Simulation summary

Calculations on TlHgSeS (C2) with DD-RSH-CAM with spin-orbit coupling yield a theoretical bandgap of 1.8 eV.

With HSE, we obtain for BiIrSe (R3) a theoretical bandgap of 1.2 eV.

Calculations on YCuS2 (Pnma) with r²SCAN yield a theoretical bandgap of 1.9 eV.

Calculations on Li2Fe2(SO4)2F3 (P1) with r2SCAN+U yield a theoretical bandgap of 0.9 eV.

Calculations on Cr2Be3Ga (R-3m) with r²SCAN yield a theoretical bandgap of 0.0 eV.

With HSE, we obtain for scheelite-type RbIO4 a theoretical bandgap of 4.6 eV.

With HSE, we obtain for SbAsO3 (P21/c) a theoretical bandgap of 4.6 eV.

Calculations on SrMgSi (Pnma) with HSE yield a theoretical bandgap of 0.4 eV.

With HSE, we obtain for Sb2Te3 (C2/m) a theoretical bandgap of 0.6 eV. Experiment gives Sb2Te3 (rhombohedral, R-3m) a band gap of 0.3 eV.

With r2SCAN+rVV10, we obtain for EuO (Fm-3m) a theoretical bandgap of 0.0 eV. Experimentally, it has a band gap of 1.1 eV (rocksalt).

With r²SCAN, we obtain for Cs3InSn4 (Cmcm) a theoretical bandgap of 1.0 eV.

Calculations on Li3ReO5 (P-1) with GGA-PBE yield a theoretical bandgap of 2.6 eV.